Simulation summary

r2SCAN+rVV10 run on Cs2Rb2BiH in Cmc21 finished: total magnetic moment per atom = 0.00 μB/atom
r2SCAN+U run on NiCrIO6 in #102 finished: ρ = 5.85 g/cc
r2SCAN meta-GGA run on K2HgPdF6 in Fm-3m finished: ρ = 4.88 g/cc, energy above the lowest-energy combination of other phases = 52 meV atom⁻¹, cohesion energy = 3.26 eV per atom
DFT (PBE) run on Ti-Ga compound Ti5Ga3 in #193 finished: total magnetic moment per atom = 0.00 μB/atom
r2SCAN meta-GGA run on Sr2LaFe3O9 in P-3m1 finished: total magnetic moment per atom = 0.00 μB/atom
r2SCAN meta-GGA run on Fe-Ga compound Fe2Ga5 in #127 finished: largest atomic magnetic moment = 2.52 μB, magnetic polarization J = 0.00 T, magnitude of the spin polarisation of the Fermi-level density of states = 0.0 %, energy change from FM to the most stable non-FM ordering = -27 meV per magnetic atom
vdW-DF-cx run on LiCu2TaSe4 (lithium copper tantalum selenide) in #121 finished: mean atomic volume = 21.8 Å3/atom
r2SCAN meta-GGA run on Ba2GaSi3 (barium gallium silicide) in #191 finished: ρ = 4.60 g/cc, energy above the lowest-energy combination of other phases = 20 meV atom⁻¹, cohesion energy = 3.97 eV per atom, total density of states (TDOS) at EF = 0.45 per eV per atom
r2SCAN meta-GGA run on Rb2HgSe2 (rubidium mercury selenide) in #72 finished: total magnetic moment per atom = 0.00 μB/atom
DFT (PBE) run on Mn2RhIr in P4/mmm finished: enthalpy of formation = -0.28 eV per atom
DFT (PBE) run on CsRb3F4 (cesium rubidium fluoride) in #221 finished: ρ = 3.85 g/cc, energy above the lowest-energy combination of other phases = 11 meV atom⁻¹, cohesion energy = 3.59 eV per atom
HSE06 hybrid DFT run on Be11C4N2 in #12 finished: computed Eg = 2.53 eV
r2SCAN meta-GGA run on Ti6ZnGe (titanium zinc germanide) in #200 finished: mean atomic volume = 16.0 Å3/atom
r2SCAN+U run on Li11Mn5SbO18 in #5 (remark: the magnetic order is undecided) finished: largest atomic magnetic moment = 2.61 μB, magnetic polarization J = 0.57 T, energy change from FM to the most stable non-FM ordering = 0.0 meV per magnetic atom
r2SCAN meta-GGA run on LuTa3N4 (lutetium tantalum nitride) in #194 finished: mean atomic volume = 11.1 Å3/atom
HSE06 hybrid DFT run on tin(II) chloride in #143 finished: computed min. direct gap = 3.92 eV, computed E_gap with SO coupling = 3.70 eV [observed: SnCl2 (Pnma): band gap = 3.9 eV (300 K, diffuse reflectance)]
HSEsol run on RbAgBrCl2 in #87 finished: largest atomic magnetic moment = 0.19 μB, magnetic polarization J = 0.03 T
r2SCAN+rVV10 run on Na3SbS4 in I-43m finished: mean atomic volume = 22.5 Å3/atom [observed: Na3SbS4 (P-421c): volume = 23.39 Å³/atom (diffraction)]
r2SCAN with spin-orbit coupling, self-consistent run on Rb2MnBr6 (rubidium manganese bromide) in #225 finished: MAE per unit volume K in r2SCAN with self-consistent spin-orbit coupling = -0.16 MJ/m³, MAE per magnetic atom (r2SCAN, self-consistent) = -0.268 meV
r2SCAN+U run on orthorhombic lithium copper vanadate, element: Li finished: average lithium binding energy Eb = 4.37 eV per atom, average voltage for full Li extraction = 4.37 V, energy above competing phases after complete Li removal = 76 meV atom⁻¹, average deinsertion voltage Vav (100% of Li removed) = 4.37 V, energy above the convex hull with all lithium removed = 76 meV atom⁻¹
r2SCAN+D3 run on Nb2CCl2 in #166 finished: ρ = 5.35 g/cc, energy above the lowest-energy combination of other phases = -13 meV atom⁻¹, total density of states (TDOS) at EF = 0.34 per eV per atom
a study of an altermagnet's splitting in HSE06 (with r2SCAN's k-mesh correction) run on cobalt bromide in #122 (remark: from a coarse k-mesh) finished: HSE06-calculated average altermagnetic (AM) splitting of opposite-spin bands = 0.020 eV
PBE0 run on BaZr2F10 (barium zirconium fluoride) in #15 finished: computed Eg = 9.74 eV
DFT (PBE) run on La2Ce5O10Te2 in #139 finished: largest atomic magnetic moment = 0.46 μB, magnetic polarization J = 0.07 T, magnitude of the spin polarisation of the Fermi-level density of states = 100 %, energy change from FM to the most stable non-FM ordering = 5 meV per magnetic atom
r2SCAN meta-GGA run on TlAuS2 (thallium gold sulfide) in #63 finished: ρ = 6.37 g/cc, energy above the lowest-energy combination of other phases = 76 meV atom⁻¹, cohesion energy = 3.04 eV per atom
r2SCAN+D4 run on Hg3AsS4Br in P63mc finished: enthalpy of formation = -0.29 eV per atom
r2SCAN meta-GGA run on RaIrF6 (radium iridium fluoride) in #148 (remark: the magnetic order is undecided) finished: largest atomic magnetic moment = 0.51 μB, magnetic polarization J = 0.10 T, energy change from FM to the most stable non-FM ordering = 0.0 meV per magnetic atom
r2SCAN+D4 run on BiSc2Se3Br3 in #11 finished: total magnetic moment per atom = 0.00 μB/atom
r2SCAN+rVV10 run on Ca5GeAs2 in #63 finished: computed Eg = 0.00 eV
r2SCAN+rVV10 run on K2WBr6 (potassium tungsten bromide) in #87 finished: mean atomic volume = 30.4 Å3/atom
r2SCAN+U run on Rb2NiPtF6 in I4/mmm finished: enthalpy of formation = -2.26 eV per atom
r2SCAN meta-GGA run on Ta-Ni-Ir compound TaNi2Ir in #63 finished: total magnetic moment per atom = 0.00 μB/atom